Calculated properties

1. La4AgZn2Al (space group R-3m), Sn substituting for Al, 1 in 4: DFT-PBEsol substitution energy -0.8 eV
2. Ba3Cu2O6 (barium copper oxide) (space group I4/mmm, #139), (101) surface, film 11.5 angstroms in thickness: DFT-PBEsol electronic DOS in a window of about ±0.2 eV centered on the Fermi energy 0.774 states/eV per atom
3. Nb4AlC3 (space group P63/mmc): SCAN electronic DOS in a window of about ±0.4 eV centered on the Fermi energy 0.314 states/eV per atom
4. CaAgF3 (space group R3c), (11-20) surface, 5.9 Å film: HISS calculated band gap 5.3 eV
5. Mo2Pd10Cu3Ag intermetallic (space group Amm2, #38): hybrid DFT (HSE06) (remark: doubtful: it includes the strain energy of another functional's geometry) E_form -0.1 eV atom⁻¹
6. Ga2S2Te (space group I4_1md, #109), Pd at the Ga position (Pd_Ga), sublattice concentration 1/12: PBE0 calculated maximum bandgap in the neighbourhood of the Fermi energy 1.830 eV, calculated highest occupied to lowest unoccupied eigenvalue gap 1.324 eV, net μ_spin per cell 1 μ_B, max. atomic spin moment m_s 0.376 μ_B
7. NbVB (niobium vanadium boride) (space group I4/mmm, #139), (001) surface, film 6.5 angstroms in thickness: DFT (r2SCAN) surface formation energy 3.0 J m⁻²
8. Sc3In2Se6 (scandium indium selenide) (space group C2/m, #12), (010) surface, film 11.5 angstroms in thickness: HSEsol workfunction 5.2 eV
9. Fe5Pt5Pd2 intermetallic (space group C2/m, #12): DFT (r2SCAN) (remark: doubtful: it includes the strain energy of another functional's geometry) E_form -0.2 eV atom⁻¹
10. AgAlSe2 (space group R-3m), (11-20) surface, 5.6 Å film: DFT (r2SCAN) surface formation energy 0.4 J m⁻²
11. Hf8Al (space group I4/mmm), (001) surface, 4.3 Å film: DFT (r2SCAN) workfunction 3.7 eV
12. LiBa5Nb4O15 (lithium barium niobium oxide) (space group R-3m, #166), neutral Nb self-interstitial (Nb_i), supercell size: 25 atoms: DFT (r2SCAN) electronic DOS in a window of about ±0.4 eV centered on the Fermi energy 0.281 states/eV per atom
13. ZrNbRu2 intermetallic (space group P4/mmm, #123), neutral Nb-on-Zr antisite (Nb_Zr), supercell size: 32 atoms: DFT (r2SCAN) average nearest-neighbor outward relaxation at the defect site 0.075 Å, displacement d_max of the most displaced host atom 0.165 Å
14. cubic ScN, Lu at the Sc position (Lu_Sc), sublattice concentration 1/16: hybrid DFT (HSE06) calculated maximum bandgap in the neighbourhood of the Fermi energy 0.891 eV, calculated highest occupied to lowest unoccupied eigenvalue gap 0.891 eV [measured: undoped ScN (rock salt, Fm-3m): band gap = 1.2 eV (ARPES)]
15. Ag2CdSiS2Se2 (space group P1): DFT-PBEsol hole effective mass m_h* harmonically averaged over directions 0.992 m0
16. Ni6AgBi intermetallic (space group P4/mmm, #123): r²SCAN+rVV10 (remark: doubtful) total magnetic moment per atom 0.3 μB per atom
17. NaAgF2 (space group R-3m), (010) surface, 9.8 Å film: HISS+SOC calculated smallest direct gap 4.286 eV
18. MgY2Ag intermetallic (space group Fm-3m, #225), Au at the Ag position (Au_Ag), sublattice concentration 1/8: DFT (r2SCAN) a-axis length 7.417 Å, mean dopant–neighbour distance over the 8 closest atoms 3.173 Å, lattice volume change on a per-atom basis -0.439 %
19. CoPt2Pd intermetallic (space group R-3m, #166): DFT-PBEsol (remark: without LO-TO splitting) highest Γ-point phonon frequency 265 cm⁻¹
20. Gd3SnO (gadolinium tin oxide) (space group C222, #21), Si at the Sn position (Si_Sn), sublattice concentration 1/6: hybrid DFT (HSE06) net μ_spin per cell 0.311 μ_B, max. atomic spin moment m_s 7.141 μ_B
21. BaPdNiZn intermetallic (space group R3m, #160), (11-20) surface, film 8.6 angstroms in thickness: N12 workfunction 2.6 eV
22. CsCl-type GaRh: DFT (r2SCAN) electronic DOS in a window of about ±0.4 eV centered on the Fermi energy 0.433 states/eV per atom
23. Sc2RuSn intermetallic, slab cut parallel to the (110) plane, thickness t ≈ 9 Å (ordered-cell indices), Fe substitution at the outermost Ru sites: DFT (r2SCAN) electronic DOS in a window of about ±0.2 eV centered on the Fermi energy 0.703 states/eV per atom, spin polarization near E_F -8.04 %, max. atomic spin moment m_s 2.403 μ_B
24. Ti2TaVO8 (titanium tantalum vanadium oxide) (space group Imm2, #44): DFT-PBEsol a-axis length 6.522 Å, length of lattice vector b 6.563 Å, length of lattice vector c 5.931 Å, density 5.960 g cm⁻³, mean NN distance 1.953 Å, avg. distance from Ti to its 6 NNs 1.967 Å
25. TiMoReS6 (titanium molybdenum rhenium sulfide), isolated sheet: optB88-vdW workfunction 5.7 eV
26. SrMgAgZn intermetallic (space group R3m, #160): DFT (r2SCAN) V/N 26 A^3/atom
27. YAuSi (space group P-62m), (10-10) surface, 6.0 Å film: TM workfunction 3.2 eV
28. Ta4Mo3 intermetallic (space group R-3m, #166): optB88-vdW electronic DOS in a window of about ±0.2 eV centered on the Fermi energy 0.705 states/eV per atom
29. Mn2AlSi, (100) film, about 8 Å thick (on the ordered crystal's own axes): hybrid DFT (HSE06) (remark: doubtful) workfunction 4.3 eV
30. Rb2NaMnF6, (100) film, about 12 Å thick, with Cl for the outermost F: DFT-PBEsol CBM depth below vacuum 4.9 eV
31. Zr2VTe4 (zirconium vanadium telluride) (space group C2/m, #12), (001) surface, film 12.1 angstroms in thickness: DFT-PBEsol total magnetic moment per atom 0.2 μB per atom
32. MgIr2In intermetallic (space group Fm-3m, #225), (110) surface, film 4.5 angstroms in thickness: HISS (remark: doubtful) electronic DOS in a window of about ±0.2 eV centered on the Fermi energy 0.495 states/eV per atom